First-principles data

Calculations on LiAl2SbO6 in #146 with DFT-r2SCAN yield a K0 of 183 GPa.

With DFT-r2SCAN, we obtain for Gd2MgGe2 in #127 a K0 of 75 GPa.

With DFT-r2SCAN, we obtain for Yb4ScAlSi4 in #83 a K0 of 70 GPa.

With DFT-r2SCAN, we obtain for MnCo3B4 in #25 a K0 of 262 GPa.

Calculations on NaSi2As2 in C2/m with DFT-r2SCAN yield a K0 of 46 GPa.

Calculations on cubic CsSnBr3 in #221 with r2SCAN+rVV10 yield a K0 of 24 GPa.

Calculations on Au2O3 in Fdd2 with r2SCAN+rVV10 yield a K0 of 113 GPa.

With DFT-r2SCAN, we obtain for YbC6 in #194 a K0 of 175 GPa.

Calculations on cubic V3Si with DFT-PBE yield a K0 of 196 GPa. Experimentally, it has a bulk modulus of 176 GPa (300 K).

With DFT-r2SCAN, we obtain for BaTe3 in #113 a K0 of 26 GPa.

With r2SCAN+rVV10, we obtain for TlLuS2 in #166 a K0 of 55 GPa.

Calculations on CsPb2InO6 in Cmcm with r2SCAN+rVV10 yield a K0 of 48 GPa.

Calculations on Lu2Hf2SiS3 in #194 (non-spin-polarized) with DFT-PBE yield a K0 of 105 GPa.

With DFT-r2SCAN, we obtain for β-YF3-type GdF3 a K0 of 126 GPa.

Calculations on CrAsO3 in R-3 with r2SCAN+rVV10 yield a K0 of 49 GPa.

With DFT-PBE, we obtain for DyMg7 in #166 a K0 of 37 GPa.

Calculations on Tm3Pd4Zn4 in #71 with DFT-PBE yield a K0 of 96 GPa.

With DFT-r2SCAN, we obtain for Os4Pt in #194 a K0 of 386 GPa.

With DFT-r2SCAN, we obtain for YZr3N4 in #123 a K0 of 235 GPa.

Calculations on NaB3CN2 in #6 (non-spin-polarized) with DFT-r2SCAN yield a K0 of 111 GPa.

Calculations on Dy2NiB6 in #127 with DFT-PBE yield a K0 of 183 GPa.

With r2SCAN+rVV10, we obtain for Rb2PuF6 in #166 a K0 of 18 GPa.

With DFT-r2SCAN, we obtain for WP in P-6m2 (no spin) a K0 of 255 GPa.

Calculations on NdOs2B2 in #70 with DFT-PBE yield a K0 of 195 GPa.

With DFT-r2SCAN, we obtain for V5Be2B4 in #71 (non-spin-polarized) a K0 of 228 GPa.

With r2SCAN+U, we obtain for NiAl2SiO6 in #146 a K0 of 252 GPa.

Calculations on CuSi2P3 in #36 (non-spin-polarized) with DFT-r2SCAN yield a K0 of 105 GPa.

With r2SCAN+rVV10, we obtain for nevskite (BiSe) in #164 a K0 of 36 GPa.

With DFT-r2SCAN, we obtain for ScV2B6 in #166 a K0 of 254 GPa.

With DFT-r2SCAN, we obtain for LaRu2As2 in #139 a K0 of 110 GPa.

With r2SCAN+rVV10, we obtain for Li2Ge(CN2)2 in #164 a K0 of 67 GPa.

With DFT-r2SCAN, we obtain for NaAuF4 in #140 a K0 of 39 GPa.